trigonal InMnGaF6 (space group P312, #149), neutral fluorine self-interstitial (F_{i}), 27-atom cell by Hartree-Fock => net spin moment of the cell 14 μB, largest spin moment on one atom 4.551 μB
tetragonal bismuth oxyselenide (space group I4/mmm, #139), substitutional tellurium impurity at the selenium site (Te_{Se}), 1 in 5 by AM05 (remark: doubtful: it includes the strain energy of another functional's geometry) => substitution energy 0.5 eV
cubic Hf6InSb (space group Pm-3, #200) by vdW-DF2 => density of states within about 0.4 eV of the Fermi level 1.178 states/eV per atom
monoclinic barium indate (space group C2/c, #15), neutral indium vacancy (V_{In}), 36-atom cell by DFT-PBEsol => theoretical gap between filled and empty levels 0.000 eV
triclinic ordered Ta0.25Nb0.75Ir2 (space group P1, #1) by PET-OMat-S (machine-learned potential) => volume 16 Å³/atom
TiCo3Ni5 (space group Imm2) by EAM (force field) => shear modulus (Hill average) 68.00 GPa, Young's modulus (Hill average) 179.3 GPa, highest zone-centre vibration of the computed cell 318.7 cm⁻¹, energy of mixing from TiNi8 and TiCo8 in the I4/mmm structure 1.564 meV/atom, Poisson's ratio (Hill average) 0.319, longitudinal speed of sound in a polycrystal 5.563 km/s
tetragonal BaCuSeF (space group P4/nmm, #129) by vdW-DF2 (remark: doubtful: it includes the strain energy of another functional's geometry) => formation energy -2.2 eV/atom
Ta3NbMo2 (space group P4/mmm) by vdW-DF-cx => density of states within about 0.2 eV of the Fermi level 0.946 states/eV per atom
Ge2BiInTe5 (space group P3m1), Al substituting for In, 1 in 4 by rVV10 => density of states within about 0.4 eV of the Fermi level 0.303 states/eV per atom
monoclinic WCu4 (space group Pm, #6) by BEEF-vdW => density of states within about 0.4 eV of the Fermi level 0.581 states/eV per atom
monoclinic PtPd2Ag6 (space group C2/m, #12) by DFT-r2SCAN => lattice constant a 8.981 Å, lattice constant b 4.050 Å, lattice constant c 8.552 Å, β of the conventional cell 108.3 °
K2PdS2 (space group Pbam), (100) surface, 13.6 Å film by DFT-HSE06 => ionization energy 4.3 eV
monoclinic KLiZnTe2 (space group C2/m, #12), (100)-oriented surface, 6.0 Å film by DFT (LDA) (remark: doubtful: it includes the strain energy of another functional's geometry) => surface energy 0.4 J/m2
MgRh2Pt (space group P4/mmm) by DFT-PBEsol => density of states within about 0.4 eV of the Fermi level 0.874 states/eV per atom
orthorhombic CoPt5 (space group Cmmm, #65), (010)-oriented surface, 5.8 Å film by N12 => density of states within about 0.2 eV of the Fermi level 1.466 states/eV per atom, largest spin moment on one atom 1.976 μB
hexagonal TaNiGe (space group P-62m, #189), neutral antisite nickel on the tantalum sublattice (Ni_{Ta}), 27-atom cell by DFT-r2SCAN => density of states within about 0.4 eV of the Fermi level 0.618 states/eV per atom
rhombohedral La2RhSe (space group R-3m, #166), substitutional sulfur impurity at the selenium site (S_{Se}), 1 in 7 by PET-MAD-S 1.6 (machine-learned potential) => substitution energy -0.3 eV
B19′ NiTi, (001)-oriented surface, 9.3 Å film by DFT-r2SCAN => theoretical band gap 0.0 eV; vs experimental value: bulk NiTi (martensite, P21/m): band gap 0 eV (metallic, no gap)
orthorhombic TiMo3Te8 (space group Pmm2, #25), neutral antisite molybdenum on the tellurium sublattice (Mo_{Te}) (site 4 of 4), 24-atom cell, from the pure elements by r²SCAN+rVV10+SOC (remark: doubtful: it includes the strain energy of another functional's geometry) => formation energy 4.2 eV
cubic Ca3LaAu4 (space group Im-3m, #229), neutral calcium self-interstitial (Ca_{i}), 32-atom cell, from the pure elements by r²SCAN+SOC (remark: doubtful: it includes the strain energy of another functional's geometry) => formation energy 2.5 eV
rhombohedral lutetium(III) oxide (space group R-3c, #167), (10-11)-oriented surface, 9.2 Å film by DFT-HSE06 => ionization energy 6.0 eV
cubic PdAgZn2 (space group Fm-3m, #225), (110)-oriented surface, 6.5 Å film by rev-vdW-DF2 => work function 4.8 eV
monoclinic RbCaBrI2 (space group P2_1/m, #11) by DFT-r2SCAN => theoretical band gap 4.3 eV
CaFeCoC2 (space group I-4m2) by DFT-r2SCAN => lattice constant a 3.398 Å, lattice constant c 9.960 Å, density 5.167 g/cm³, mean distance to the nearest neighbour 2.103 Å, shortest distance between two atoms 1.902 Å
perovskite calcium iridate by DFT-r2SCAN => volume 11 Å³/atom; vs experimental value: CaIrO3 (Cmcm): volume 11.31 Å³/atom (205 K, diffraction)
orthorhombic HfPtSi (space group Pnma, #62), substitutional tin impurity at the silicon site (Sn_{Si}), 1 in 8 by r²SCAN+D3(BJ)-ATM (remark: doubtful: it includes the strain energy of another functional's geometry) => substitution energy 1.8 eV
MgHgZn4Te6 (space group Cm), Al substituting for Zn (site 1 of 4), 8.33% Al by DFT-r2SCAN => lattice constant a 16.46 Å, lattice constant b 4.412 Å, lattice constant c 10.56 Å, mean distance from the doped site to its 4 nearest neighbours 2.659 Å, change in volume per atom 1.079 %
tetragonal Sr3Au2Sn (space group P4/mmm, #123) by DFT-r2SCAN => bulk modulus 41 GPa
AgCd (space group Pm-3m), (110) surface, 11.7 Å film by DFT-r2SCAN => mean distance to the nearest neighbour 2.892 Å, distance between the film's outermost nuclei 9.764 Å, shortest distance between two atoms 2.877 Å
tetragonal ordered Cd0.5Hg0.5Se (space group I-42d, #122) by DFT-HSE06 => theoretical widest gap near the Fermi level 0.626 eV, theoretical gap between filled and empty levels 0.626 eV
monoclinic CsAsH (space group C2/m, #12), (010)-oriented surface, 5.6 Å film by DFT-HSE06 => theoretical band gap 1.3 eV
tetragonal KAgSe (space group P4/nmm, #129), (100)-oriented surface, 17.8 Å film by DFT-HSE06 => theoretical smallest direct gap 1.341 eV